Relaxed structures from a DFT study of interstitial Cr in YOF (R-3m)

They can include metastable forms and reference structures, such as a clean host or a free molecule. Learned potentials proposed many of the starting structures, and made any amorphous part.

A periodic cell (CrF22O22Y22, charge +5, net moment 1 μB), relaxed in DD-RSH-CAM with forces of up to 0.14 eV/Å left:
67
Lattice="7.5924 -6.5752 0 -7.5924 -2.1917 6.2998 -1.8981 -7.6711 -6.2998" pbc="T T T"
F -0.091 -8.752 -5.677
F 1.986 -11.955 -5.513
Y 1.794 -9.747 -4.811
Y 3.782 -13.135 -4.488
Y -1.884 -9.854 -4.514
O 3.97 -10.429 -4.244
O 1.832 -7.635 -4.039
O 0.095 -10.847 -3.931
O -1.898 -7.628 -3.948
Cr 4.224 -9.066 -3.111
O 2.604 -9.636 -2.464
O 3.934 -7.391 -2.451
O -0.011 -13.135 -2.329
O -5.71 -9.836 -2.264
O -1.917 -9.84 -2.29
O -3.805 -6.417 -2.311
O 5.377 -9.734 -2.207
O 0.009 -6.567 -2.235
Y -0.095 -10.986 -1.789
Y -3.817 -10.918 -1.826
Y -5.742 -7.672 -1.754
Y -1.895 -7.667 -1.758
Y 1.836 -7.64 -1.701
Y 0.142 -4.469 -1.652
Y 5.861 -7.538 -1.324
Y 3.747 -11.166 -1.221
F -1.877 -12.062 -0.871
F 0.186 -8.898 -0.843
F -3.802 -8.538 -0.769
F 2.142 -5.542 -0.847
F 1.784 -11.906 -0.697
F -7.654 -8.751 -0.743
F -0.106 -2.289 -0.703
F -1.852 -5.412 -0.62
F 3.979 -8.948 -0.344
F -4.146 -10.733 0.356
F -1.999 -14.337 0.588
F -0.005 -10.892 0.696
F -1.829 -7.833 0.727
F -5.754 -7.574 0.658
F 1.9 -7.641 0.66
F 0.189 -4.412 0.677
F 5.796 -7.538 0.837
F -3.823 -4.632 0.927
Y -1.615 -12.261 1.241
Y -3.92 -8.732 1.498
Y 0.13 -8.717 1.663
Y -7.625 -8.799 1.759
Y 3.805 -8.744 1.823
Y -1.844 -5.52 1.803
Y 1.964 -5.448 1.761
Y -5.701 -5.512 1.866
O -2.33 -10.361 2.076
O -1.871 -3.303 2.232
O 1.906 -9.851 2.3
O 0.058 -6.59 2.262
O 3.826 -6.55 2.314
O -3.811 -6.755 2.441
O -7.645 -6.593 2.374
O -0.107 -8.815 3.916
O -5.722 -5.467 4.033
O -1.876 -5.46 3.993
Y 0.018 -6.598 4.449
Y -5.706 -3.246 4.527
Y -3.763 -6.412 4.597
F -3.908 -4.409 5.516
F -2.087 -7.68 5.552

A periodic cell (CrF22O22Y22, charge +4, net moment 2 μB), relaxed in DD-RSH-CAM:
67
Lattice="7.5924 -6.5752 0 -7.5924 -2.1917 6.2998 -1.8981 -7.6711 -6.2998" pbc="T T T"
F 1.987 -12.029 -5.553
F -0.002 -8.693 -5.642
Y 1.776 -9.852 -4.892
Y 3.788 -13.18 -4.55
Y -1.884 -9.878 -4.518
O 3.779 -10.356 -4.139
O 2.185 -7.824 -3.974
O -1.86 -7.652 -3.986
O 0.087 -10.884 -3.933
Cr 3.797 -8.764 -3.155
O -3.782 -6.421 -2.383
O -0.031 -13.125 -2.307
O -1.905 -9.863 -2.295
O 5.412 -9.707 -2.332
O 0.032 -6.555 -2.329
O -5.71 -9.844 -2.243
O 2.412 -9.585 -2.193
O 3.815 -7.168 -2.166
Y -3.801 -10.967 -1.834
Y -1.894 -7.654 -1.802
Y -5.738 -7.639 -1.782
Y -0.065 -10.984 -1.732
Y 0.034 -4.382 -1.733
Y 1.755 -7.581 -1.52
Y 3.853 -11.055 -1.384
Y 5.817 -7.683 -1.411
F 0.049 -8.833 -0.754
F -3.791 -8.512 -0.834
F -1.869 -12.067 -0.727
F 1.836 -11.962 -0.704
F -7.69 -8.746 -0.722
F -1.811 -5.472 -0.667
F 2.001 -5.463 -0.724
F 0.005 -2.267 -0.661
F 4.071 -8.959 -0.302
F -4.077 -10.757 0.294
F -2.001 -14.261 0.724
F -1.832 -7.763 0.698
F -5.78 -7.677 0.661
F 1.871 -7.658 0.727
F 0.098 -4.406 0.721
F -0.045 -10.896 0.756
F 5.821 -7.567 0.814
F -3.799 -4.63 0.827
Y -3.851 -8.667 1.375
Y -1.749 -12.148 1.522
Y -7.62 -8.771 1.732
Y 0.067 -8.741 1.729
Y 3.804 -8.763 1.831
Y -5.695 -5.495 1.797
Y -1.851 -5.512 1.777
Y 1.914 -5.453 1.781
O -2.414 -10.139 2.186
O -1.881 -3.308 2.24
O 1.907 -9.863 2.293
O -7.619 -6.599 2.328
O 0.033 -6.602 2.305
O 3.803 -6.564 2.306
O -3.807 -6.726 2.374
O -0.086 -8.843 3.93
O -5.728 -5.5 3.982
O -1.902 -5.493 3.99
Y -3.785 -6.551 4.543
Y -0.014 -6.603 4.517
Y -5.706 -3.274 4.515
F -3.92 -4.493 5.483
F -1.982 -7.697 5.554

A periodic cell (CrF22O22Y22, charge +3, net moment 3 μB), relaxed in DD-RSH-CAM with forces of up to 0.10 eV/Å left:
67
Lattice="7.5924 -6.5752 0 -7.5924 -2.1917 6.2998 -1.8981 -7.6711 -6.2998" pbc="T T T"
F 0.012 -8.719 -5.615
Y 1.804 -9.912 -4.803
Y 3.793 -13.139 -4.541
Y -1.894 -9.866 -4.538
O 0.05 -10.923 -3.973
O 3.796 -10.585 -4.046
O -1.871 -7.644 -3.99
Cr 3.797 -8.767 -3.151
O 0.004 -13.132 -2.322
O -5.705 -9.866 -2.258
O -1.882 -9.861 -2.307
O 2.215 -9.685 -2.26
O 5.399 -9.692 -2.27
O 3.799 -6.946 -2.257
O 0.057 -6.573 -2.33
O -3.795 -6.506 -2.345
Y -3.792 -10.957 -1.798
Y 0.012 -10.953 -1.763
Y -5.726 -7.672 -1.771
Y -1.884 -7.67 -1.782
Y 0.006 -4.376 -1.736
Y 3.801 -11.069 -1.496
Y 1.804 -7.611 -1.513
Y 5.791 -7.621 -1.501
F -1.807 -12.082 -0.757
F -3.788 -8.631 -0.77
F 1.856 -12.023 -0.69
F 0.017 -8.806 -0.727
F -7.638 -8.748 -0.711
F -1.846 -5.465 -0.711
F 1.953 -5.462 -0.706
F -0.008 -2.238 -0.688
F 3.821 -8.788 -0.411
F -3.819 -10.936 0.406
F -1.95 -14.263 0.704
F -0.015 -10.919 0.723
F -5.744 -7.687 0.708
F -1.853 -7.704 0.687
F 0.048 -4.401 0.706
F 3.848 -4.394 0.722
F 1.809 -7.644 0.754
F 5.783 -7.582 0.762
F -3.802 -4.519 0.767
Y -1.801 -12.114 1.509
Y -3.798 -8.657 1.493
Y -7.597 -8.773 1.732
Y -0.008 -8.772 1.759
Y 3.795 -8.769 1.794
Y -5.706 -5.48 1.779
Y -1.864 -5.479 1.768
Y 1.896 -5.481 1.766
O -5.396 -10.034 2.268
O -2.213 -10.042 2.258
O 1.884 -9.865 2.304
O -7.647 -6.577 2.326
O -3.795 -6.644 2.341
O -0.001 -6.593 2.319
O 3.808 -6.576 2.3
O -1.885 -3.285 2.255
O -0.047 -8.802 3.969
O -5.72 -5.507 3.987
O -1.908 -5.479 3.996
Y -3.791 -6.588 4.537
Y 0.004 -6.573 4.53
Y -5.696 -3.285 4.534
F -3.883 -4.473 5.534
F -1.947 -7.66 5.574

A periodic cell (CrF22O22Y22, charge +2, net moment 4 μB), relaxed in DD-RSH-CAM with forces of up to 0.14 eV/Å left:
67
Lattice="7.5924 -6.5752 0 -7.5924 -2.1917 6.2998 -1.8981 -7.6711 -6.2998" pbc="T T T"
F -0.011 -8.75 -5.612
Y 1.878 -9.854 -4.595
Y -1.921 -9.837 -4.571
Y 3.894 -13.069 -4.509
O -0.033 -10.938 -4.01
O 3.778 -10.938 -4.006
O -1.912 -7.65 -4.003
O 1.907 -7.643 -4.021
O 0.007 -13.164 -2.325
O 1.871 -9.864 -2.332
O 5.677 -9.866 -2.324
O -5.706 -9.792 -2.32
O -1.927 -9.844 -2.316
O -3.869 -6.587 -2.318
O -0.037 -6.569 -2.332
O 3.776 -6.554 -2.056
Y 1.742 -7.736 -1.833
Y 5.811 -7.735 -1.829
Y -0.026 -4.385 -1.769
Y 3.765 -10.951 -1.748
Y -3.785 -10.934 -1.745
Y -0.031 -10.944 -1.747
Y -5.727 -7.655 -1.689
Y -1.929 -7.67 -1.738
F -1.9 -12.054 -0.727
F -5.719 -11.993 -0.745
F 1.862 -12.028 -0.701
F -7.631 -8.756 -0.705
F -3.811 -8.751 -0.661
F -0.043 -8.77 -0.737
F -1.942 -5.482 -0.727
F 0.007 -2.184 -0.73
F 3.767 -8.707 -0.624
F 1.88 -5.478 -0.644
Cr 3.771 -6.558 -0.05
F -5.727 -7.661 0.639
F 1.839 -7.661 0.601
F 5.694 -7.674 0.61
F 3.776 -4.363 0.569
F -1.916 -14.223 0.683
F -3.81 -10.963 0.672
F -0.039 -10.929 0.686
F -1.903 -7.662 0.68
F -3.818 -4.387 0.68
F -0.048 -4.365 0.674
Y -1.919 -12.045 1.703
Y -3.808 -8.758 1.7
Y -7.617 -8.747 1.702
Y -0.013 -8.744 1.704
Y -5.754 -5.467 1.707
Y -1.918 -5.476 1.7
Y 3.78 -8.897 1.795
Y 1.746 -5.396 1.784
O 3.768 -6.56 1.947
O 1.875 -9.858 2.292
O -1.94 -9.835 2.287
O -7.617 -6.568 2.274
O -3.83 -6.594 2.271
O -0.04 -6.556 2.297
O -1.915 -3.292 2.297
O -0.007 -8.749 3.964
O -5.729 -5.453 3.966
O -1.917 -5.456 3.976
Y -3.827 -6.401 4.456
Y -0.03 -6.568 4.552
Y -5.721 -3.259 4.555
F -1.92 -7.68 5.663

A periodic cell (CrF22O22Y22), relaxed in DD-RSH-CAM with forces of up to 0.10 eV/Å left:
67
Lattice="7.5924 -6.5752 0 -7.5924 -2.1917 6.2998 -1.8981 -7.6711 -6.2998" pbc="T T T"
F -0.004 -8.741 -5.624
Y 1.89 -9.874 -4.666
Y -1.892 -9.852 -4.56
Y 3.806 -13.114 -4.54
O 0.007 -10.948 -4.003
O 3.802 -10.846 -4.008
O -1.868 -7.651 -3.989
O 1.984 -7.723 -4.008
Cr 3.797 -8.767 -3.152
O 0.014 -13.144 -2.32
O -5.694 -9.868 -2.26
O -1.89 -9.859 -2.317
O 1.993 -9.811 -2.296
O 5.611 -9.812 -2.294
O 3.793 -6.687 -2.296
O -3.791 -6.556 -2.321
O 0.013 -6.562 -2.301
Y -3.785 -10.964 -1.795
Y 0.034 -10.941 -1.776
Y -5.695 -7.664 -1.752
Y -1.889 -7.666 -1.76
Y -0.031 -4.37 -1.762
Y 3.798 -10.974 -1.646
Y 1.882 -7.661 -1.64
Y 5.704 -7.66 -1.637
F -1.827 -12.074 -0.741
F 1.872 -12.053 -0.695
F -0.009 -8.789 -0.707
F -7.602 -8.75 -0.702
F -3.778 -8.69 -0.73
F -1.88 -5.478 -0.687
F 1.925 -5.467 -0.684
F 0.007 -2.216 -0.68
F 3.809 -8.753 -0.411
F -3.806 -10.968 0.407
F -1.922 -14.26 0.681
F 0.011 -10.936 0.702
F -5.71 -7.674 0.684
F -1.869 -7.673 0.692
F 1.828 -7.653 0.738
F 5.768 -7.601 0.732
F -3.812 -4.458 0.726
F 0.013 -4.4 0.697
F 3.82 -4.408 0.71
Y -1.879 -12.065 1.637
Y -3.796 -8.752 1.641
Y -1.895 -5.486 1.748
Y 1.894 -5.481 1.748
Y -7.559 -8.78 1.759
Y -0.031 -8.784 1.772
Y 3.787 -8.762 1.792
Y -5.701 -5.485 1.756
O -1.99 -9.915 2.293
O 1.892 -9.867 2.314
O -7.603 -6.587 2.297
O -3.799 -6.594 2.317
O -0.012 -6.58 2.316
O 3.803 -6.578 2.304
O -1.896 -3.283 2.256
O -0.005 -8.777 3.999
O -5.722 -5.5 3.987
O -1.903 -5.477 3.992
Y -3.804 -6.612 4.536
Y 0.007 -6.574 4.549
Y -5.698 -3.298 4.556
F -1.919 -7.647 5.586
F -3.866 -4.453 5.565

A periodic cell (CrF22O22Y22, net moment 4 μB), relaxed in DD-RSH-CAM with forces of up to 0.17 eV/Å left:
67
Lattice="7.5924 -6.5752 0 -7.5924 -2.1917 6.2998 -1.8981 -7.6711 -6.2998" pbc="T T T"
F -0.014 -8.781 -5.618
Y 1.806 -9.946 -4.659
Y 3.809 -13.141 -4.555
Y -1.911 -9.853 -4.547
O -0.021 -10.974 -4.007
O 3.793 -10.941 -4.012
O 1.919 -7.767 -4.043
O -1.894 -7.671 -3.998
Cr 3.83 -8.775 -3.149
O 0.008 -13.149 -2.304
O -5.684 -9.866 -2.298
O -1.897 -9.88 -2.295
O 1.927 -9.853 -2.303
O 5.671 -9.863 -2.29
O -3.809 -6.596 -2.303
O -0.095 -6.589 -2.268
Y 0.033 -10.944 -1.753
Y -5.712 -7.686 -1.762
Y 0.027 -4.388 -1.778
Y -3.8 -10.969 -1.741
Y -1.925 -7.701 -1.74
Y 1.802 -7.537 -1.708
Y 3.795 -11.07 -1.64
Y 5.817 -7.623 -1.642
F -5.713 -12.074 -0.702
F -1.852 -12.072 -0.708
F 1.898 -12.062 -0.7
F -7.573 -8.761 -0.682
F -0.014 -8.765 -0.694
F -3.808 -8.75 -0.689
F -1.924 -5.494 -0.668
F 0.006 -2.185 -0.679
F 3.81 -8.775 -0.614
F 1.88 -5.458 -0.638
F -3.779 -10.985 0.609
F -5.685 -7.648 0.637
F -1.885 -14.254 0.681
F 0.018 -10.957 0.668
F -1.904 -7.676 0.699
F 1.869 -7.65 0.681
F 5.725 -7.647 0.702
F -3.813 -4.394 0.7
F -0.007 -4.379 0.683
F 3.785 -4.412 0.676
Y -1.81 -12.103 1.626
Y -0.023 -8.779 1.741
Y 3.781 -8.772 1.728
Y -3.868 -8.612 1.706
Y -1.859 -5.449 1.747
Y -7.531 -8.755 1.782
Y -5.689 -5.505 1.79
Y 1.894 -5.501 1.753
O -1.908 -9.89 2.303
O 1.889 -9.848 2.291
O -7.623 -6.551 2.267
O 0.003 -6.58 2.301
O 3.797 -6.583 2.286
O -3.73 -6.502 2.277
O -1.904 -3.271 2.286
O -3.726 -8.837 4.026
O 0.023 -8.745 4.006
O -1.888 -5.473 4.008
O -5.703 -5.405 4.022
Y -3.851 -6.616 4.513
Y 0.002 -6.556 4.554
Y -5.672 -3.26 4.552
F -1.875 -7.661 5.619

A periodic cell (CrF22O22Y22, charge -2, net moment 4 μB), relaxed in DD-RSH-CAM:
67
Lattice="7.5924 -6.5752 0 -7.5924 -2.1917 6.2998 -1.8981 -7.6711 -6.2998" pbc="T T T"
F 0 -8.767 -5.677
Y 3.795 -13.13 -4.563
Y 1.825 -9.891 -4.619
Y -1.846 -9.833 -4.506
O -0.02 -11.061 -4.043
O 3.8 -11 -4.015
O -1.931 -7.63 -4.029
Cr 3.796 -8.774 -3.158
O 0.027 -13.153 -2.314
O -5.697 -9.868 -2.296
O -1.956 -9.906 -2.267
O 2.095 -9.848 -2.289
O 5.501 -9.847 -2.286
O -3.797 -6.666 -2.295
O -0.011 -6.474 -2.267
Y 0.051 -10.86 -1.827
Y -5.716 -7.7 -1.753
Y -1.812 -7.715 -1.796
Y -0.047 -4.27 -1.803
Y 3.798 -11.131 -1.662
Y -3.823 -10.967 -1.727
Y 1.815 -7.633 -1.683
Y 5.763 -7.644 -1.688
F -5.741 -12.07 -0.719
F -1.826 -12.061 -0.722
F 1.884 -12.072 -0.684
F -7.563 -8.774 -0.695
F -3.797 -8.776 -0.677
F -1.903 -5.51 -0.675
F 1.868 -5.459 -0.656
F -0.008 -8.779 -0.632
F 3.799 -8.657 -0.575
F 0.002 -2.187 -0.631
F -3.795 -11.059 0.569
F 0.011 -10.939 0.623
F -1.865 -14.26 0.658
F -5.691 -7.664 0.671
F -1.875 -7.668 0.694
F 1.83 -7.665 0.717
F 5.745 -7.652 0.717
F -3.788 -4.371 0.672
F -0.04 -4.378 0.683
F 3.785 -4.402 0.66
Y -1.805 -12.096 1.677
Y 3.825 -8.753 1.722
Y -3.794 -8.596 1.662
Y 1.869 -5.533 1.725
Y -1.874 -5.449 1.749
Y -7.536 -8.883 1.801
Y -0.053 -8.866 1.821
Y -5.779 -5.433 1.792
O -5.493 -9.883 2.294
O -2.097 -9.884 2.296
O 1.957 -9.817 2.263
O -7.57 -6.681 2.264
O -0.023 -6.57 2.311
O 3.79 -6.584 2.279
O -3.797 -6.482 2.287
O -1.893 -3.281 2.292
O -3.797 -8.717 4.014
O 0.011 -8.67 4.036
O -5.655 -5.515 4.027
O -1.889 -5.467 4.015
Y -5.749 -3.314 4.501
Y -3.79 -6.593 4.561
Y 0.03 -6.527 4.57
F -1.88 -7.642 5.638

A periodic cell (CrF22O22Y22, charge -1, net moment 5 μB), relaxed in DD-RSH-CAM:
67
Lattice="7.5924 -6.5752 0 -7.5924 -2.1917 6.2998 -1.8981 -7.6711 -6.2998" pbc="T T T"
F -0.02 -8.796 -5.613
Y 1.799 -9.932 -4.671
Y -1.94 -9.88 -4.583
Y 3.803 -13.157 -4.533
O -0.021 -10.967 -4.013
O 3.78 -10.971 -4
O -1.888 -7.672 -4.009
O 1.906 -7.733 -4.007
Cr 3.773 -8.762 -3.183
O 0.03 -13.154 -2.306
O -5.677 -9.853 -2.287
O -1.887 -9.862 -2.318
O 1.915 -9.876 -2.29
O 5.65 -9.884 -2.325
O -3.796 -6.61 -2.279
O -0.029 -6.563 -2.299
O 3.665 -6.643 -2.256
Y 0.015 -10.975 -1.753
Y -1.894 -7.688 -1.768
Y -3.784 -10.905 -1.726
Y -5.727 -7.693 -1.724
Y -0.024 -4.341 -1.736
Y 3.814 -11.062 -1.642
Y 1.767 -7.63 -1.63
F -5.751 -12.09 -0.698
F -1.817 -12.056 -0.7
F 1.892 -12.069 -0.692
F -3.756 -8.758 -0.657
F -0.029 -8.781 -0.7
F -1.91 -5.487 -0.684
F 1.837 -5.48 -0.665
F -0.015 -2.191 -0.695
F -7.528 -8.771 -0.641
F 3.803 -8.763 -0.642
F -3.812 -11.081 0.598
F -1.865 -7.639 0.599
F -1.883 -14.276 0.672
F 0.019 -10.963 0.686
F -5.658 -7.659 0.701
F 1.887 -7.67 0.682
F 5.721 -7.634 0.687
F -3.82 -4.364 0.663
F -0.025 -4.351 0.68
F 3.782 -4.398 0.683
Y -1.811 -12.163 1.634
Y -7.539 -8.799 1.728
Y 3.79 -8.78 1.722
Y 1.934 -5.483 1.73
Y -0.123 -8.701 1.838
Y -3.647 -8.546 1.756
Y -1.864 -5.541 1.82
Y -5.732 -5.422 1.75
O -1.933 -10.007 2.244
O 1.906 -9.842 2.304
O -7.579 -6.614 2.284
O 3.816 -6.587 2.298
O 0.106 -6.502 2.255
O -3.877 -6.434 2.251
O -1.911 -3.263 2.287
O -5.727 -5.49 3.994
O 0.138 -8.792 4.07
O -1.876 -5.337 4.062
Y -3.682 -6.622 4.475
Y -0.08 -6.6 4.486
Y -5.645 -3.323 4.546
Y -1.823 -9.645 4.559
F -1.902 -7.633 5.712

A periodic cell (CrF22O22Y22, charge -2, net moment 4 μB), relaxed in HSE06:
67
Lattice="7.5924 -6.5752 0 -7.5924 -2.1917 6.2998 -1.8981 -7.6711 -6.2998" pbc="T T T"
F -0.021 -8.763 -5.709
Y 3.762 -13.093 -4.556
Y 1.687 -9.847 -4.567
Y -1.83 -9.801 -4.474
Y 0.012 -6.723 -4.487
O -0.046 -11.104 -4.074
O -2 -7.599 -4.053
O 3.811 -10.936 -3.994
Cr 3.82 -8.779 -3.175
O 0.02 -13.155 -2.318
O -5.707 -9.865 -2.297
O 5.608 -9.868 -2.266
O -3.812 -6.634 -2.297
O -2.012 -9.929 -2.241
O 2.03 -9.906 -2.246
O -0.036 -6.428 -2.236
Y 0.007 -10.834 -1.84
Y -1.803 -7.74 -1.823
Y -0.012 -4.271 -1.772
Y -3.849 -10.978 -1.717
Y -5.719 -7.686 -1.747
Y 1.692 -7.682 -1.735
Y 5.831 -7.641 -1.677
Y 3.807 -11.127 -1.647
F -5.742 -12.063 -0.686
F -1.831 -12.061 -0.695
F 1.894 -12.077 -0.68
F -7.563 -8.757 -0.67
F -3.811 -8.759 -0.685
F -1.922 -5.502 -0.659
F 1.902 -5.486 -0.684
F -0.037 -8.783 -0.593
F 3.815 -8.715 -0.606
F 0.017 -2.179 -0.626
F -3.776 -11.013 0.6
F 0.034 -10.959 0.628
F -1.889 -14.233 0.665
F 1.838 -7.684 0.678
F 5.731 -7.657 0.69
F -5.669 -7.633 0.672
F -1.881 -7.649 0.682
F -3.799 -4.389 0.69
F -0.03 -4.402 0.658
F 3.787 -4.386 0.669
Y -3.775 -8.6 1.639
Y -1.735 -12.101 1.674
Y 3.838 -8.758 1.714
Y 1.873 -5.553 1.716
Y -1.866 -5.449 1.747
Y -0.014 -8.844 1.807
Y -5.749 -5.447 1.778
O -5.551 -9.821 2.242
O -1.978 -9.851 2.266
O 1.964 -9.823 2.26
O -7.558 -6.673 2.262
O -0.019 -6.586 2.309
O 3.79 -6.589 2.272
O -3.783 -6.51 2.294
O -1.901 -3.288 2.291
O -3.768 -8.774 3.992
O -5.631 -5.513 4.023
O -1.891 -5.481 4.025
O 0.034 -8.671 4.052
Y -5.721 -3.314 4.499
Y -3.782 -6.62 4.563
Y 0.038 -6.515 4.575
F -1.883 -7.663 5.632

A periodic cell (CrF22O22Y22, charge -1, net moment 5 μB), relaxed in HSE06:
67
Lattice="7.5924 -6.5752 0 -7.5924 -2.1917 6.2998 -1.8981 -7.6711 -6.2998" pbc="T T T"
F -0.024 -8.757 -5.701
Y 1.681 -9.847 -4.564
Y 3.758 -13.106 -4.549
Y -1.835 -9.804 -4.48
Y 0.016 -6.713 -4.478
O -0.046 -11.1 -4.067
O -1.998 -7.602 -4.054
O 3.828 -10.94 -3.999
Cr 3.822 -8.784 -3.178
O 0.018 -13.163 -2.316
O -5.704 -9.865 -2.299
O 2.044 -9.91 -2.252
O 5.671 -9.828 -2.287
O -3.811 -6.623 -2.294
O -2.005 -9.934 -2.249
O -0.037 -6.436 -2.242
Y 0.013 -10.842 -1.836
Y -1.813 -7.748 -1.829
Y 3.829 -11.116 -1.655
Y -3.838 -10.98 -1.725
Y -5.714 -7.679 -1.748
Y 1.692 -7.693 -1.742
Y -0.015 -4.319 -1.731
Y 5.768 -7.598 -1.628
F -5.743 -12.064 -0.69
F -1.831 -12.082 -0.709
F 1.9 -12.073 -0.679
F -7.572 -8.768 -0.69
F -3.808 -8.755 -0.68
F -1.913 -5.489 -0.658
F 1.893 -5.475 -0.693
F 0.012 -2.167 -0.685
F -0.034 -8.79 -0.601
F 3.819 -8.717 -0.608
F -3.756 -11.008 0.601
F -1.869 -14.25 0.663
F 0.023 -10.962 0.691
F 1.842 -7.687 0.679
F 5.721 -7.658 0.7
F -5.681 -7.644 0.688
F -1.874 -7.648 0.688
F -3.807 -4.386 0.693
F -0.03 -4.389 0.669
F 3.785 -4.388 0.669
Y -1.787 -12.141 1.623
Y -3.754 -8.618 1.644
Y 3.812 -8.77 1.724
Y -5.708 -5.477 1.74
Y 1.887 -5.543 1.722
Y -0.018 -8.778 1.768
Y -1.868 -5.44 1.754
O -5.535 -9.823 2.246
O -1.907 -9.88 2.293
O 1.893 -9.856 2.289
O -7.568 -6.583 2.296
O -0.015 -6.584 2.309
O 3.79 -6.599 2.277
O -3.786 -6.519 2.293
O -1.914 -3.286 2.29
O -3.762 -8.758 3.997
O 0.018 -8.748 4.017
O -5.691 -5.471 3.996
O -1.895 -5.489 4.022
Y -5.679 -3.279 4.533
Y -3.807 -6.595 4.561
Y 0.039 -6.541 4.563
F -1.88 -7.652 5.632

A periodic cell (CrF22O22Y22, net moment 4 μB), relaxed in HSE06 with forces of up to 0.15 eV/Å left:
67
Lattice="7.5924 -6.5752 0 -7.5924 -2.1917 6.2998 -1.8981 -7.6711 -6.2998" pbc="T T T"
F -0.013 -8.766 -5.664
Y 3.776 -13.115 -4.552
Y 1.743 -9.889 -4.609
Y -1.881 -9.837 -4.519
O -0.036 -11.044 -4.041
O 3.805 -10.93 -4.009
O -1.951 -7.633 -4.028
Cr 3.804 -8.767 -3.153
O 0.011 -13.152 -2.309
O -5.696 -9.868 -2.292
O -1.956 -9.906 -2.276
O 1.986 -9.891 -2.274
O 5.671 -9.832 -2.306
O -3.805 -6.607 -2.303
O -0.032 -6.484 -2.267
Y 0.017 -10.902 -1.793
Y -5.711 -7.68 -1.75
Y -1.865 -7.713 -1.791
Y -3.817 -10.973 -1.732
Y 1.736 -7.652 -1.696
Y -0.019 -4.336 -1.736
Y 3.81 -11.096 -1.645
Y 5.787 -7.6 -1.637
F -5.73 -12.075 -0.693
F -1.851 -12.074 -0.704
F 1.902 -12.074 -0.686
F -7.567 -8.763 -0.681
F -3.789 -8.739 -0.701
F -1.915 -5.486 -0.676
F 1.886 -5.476 -0.695
F 0.007 -2.176 -0.684
F -0.031 -8.774 -0.634
F 3.816 -8.769 -0.611
F -3.777 -10.964 0.606
F -1.878 -14.254 0.676
F 0.024 -10.966 0.681
F -5.671 -7.656 0.688
F 1.857 -7.675 0.681
F -1.884 -7.646 0.688
F 5.717 -7.648 0.697
F -3.807 -4.409 0.706
F -0.025 -4.39 0.672
F 3.781 -4.391 0.678
Y -1.789 -12.128 1.633
Y -3.765 -8.635 1.636
Y 3.802 -8.767 1.73
Y -5.697 -5.474 1.745
Y 1.889 -5.521 1.731
Y -7.572 -8.846 1.778
Y -0.014 -8.774 1.761
Y -1.875 -5.454 1.753
O -1.899 -9.873 2.292
O 1.895 -9.857 2.291
O -5.587 -9.848 2.277
O -7.57 -6.591 2.291
O -0.006 -6.58 2.305
O 3.79 -6.59 2.285
O -3.788 -6.541 2.302
O -1.906 -3.281 2.284
O -3.78 -8.786 4.007
O 0.024 -8.748 4.018
O -5.698 -5.476 3.996
O -1.894 -5.481 4.013
Y -5.676 -3.283 4.54
Y -3.803 -6.599 4.554
Y 0.026 -6.55 4.56
F -1.886 -7.65 5.621

A periodic cell (CrF22O22Y22, charge +1, net moment 5 μB), relaxed in HSE06 with forces of up to 0.12 eV/Å left:
67
Lattice="7.5924 -6.5752 0 -7.5924 -2.1917 6.2998 -1.8981 -7.6711 -6.2998" pbc="T T T"
F -0.008 -8.767 -5.618
Y 1.8 -9.926 -4.662
Y -1.912 -9.861 -4.551
Y 3.798 -13.134 -4.55
O -0.017 -10.967 -4.011
O 3.8 -10.925 -4.012
O -1.89 -7.669 -3.996
O 1.926 -7.689 -4.013
Cr 3.797 -8.767 -3.152
O 0.004 -13.149 -2.312
O -5.688 -9.871 -2.285
O -1.897 -9.874 -2.298
O 1.928 -9.844 -2.294
O 5.668 -9.845 -2.291
O -3.8 -6.594 -2.306
O -0.014 -6.561 -2.295
Y 0.024 -10.952 -1.76
Y -5.71 -7.684 -1.758
Y -1.899 -7.686 -1.757
Y -3.794 -10.96 -1.745
Y -0.017 -4.359 -1.746
Y 3.793 -11.077 -1.644
Y 1.797 -7.608 -1.645
Y 5.795 -7.608 -1.642
F -5.729 -12.089 -0.703
F -1.849 -12.071 -0.701
F 1.893 -12.069 -0.694
F -7.582 -8.761 -0.693
F -0.02 -8.769 -0.691
F -3.789 -8.728 -0.704
F -1.901 -5.491 -0.693
F 1.887 -5.463 -0.692
F 0.011 -2.191 -0.685
F 3.801 -8.763 -0.599
F -3.798 -10.962 0.595
F -1.885 -14.262 0.688
F 0.022 -10.956 0.687
F -5.689 -7.659 0.689
F -1.89 -7.656 0.69
F 1.851 -7.655 0.697
F 5.732 -7.637 0.7
F -3.8 -4.422 0.7
F -0.008 -4.389 0.689
F 3.791 -4.404 0.687
Y -1.794 -12.117 1.641
Y -3.79 -8.648 1.641
Y -7.573 -8.79 1.742
Y 3.797 -8.766 1.741
Y 1.891 -5.492 1.744
Y -0.021 -8.773 1.756
Y -5.691 -5.464 1.754
Y -1.879 -5.465 1.755
O -1.926 -9.881 2.29
O 1.9 -9.851 2.295
O -7.576 -6.589 2.291
O -3.79 -6.556 2.303
O -0.002 -6.577 2.308
O 3.795 -6.587 2.289
O -1.902 -3.279 2.282
O -3.797 -8.801 4.008
O 0.019 -8.758 4.007
O -5.7 -5.481 3.993
O -1.894 -5.467 4.007
Y -3.795 -6.591 4.546
Y -5.678 -3.29 4.547
Y 0.01 -6.562 4.552
F -1.89 -7.651 5.609
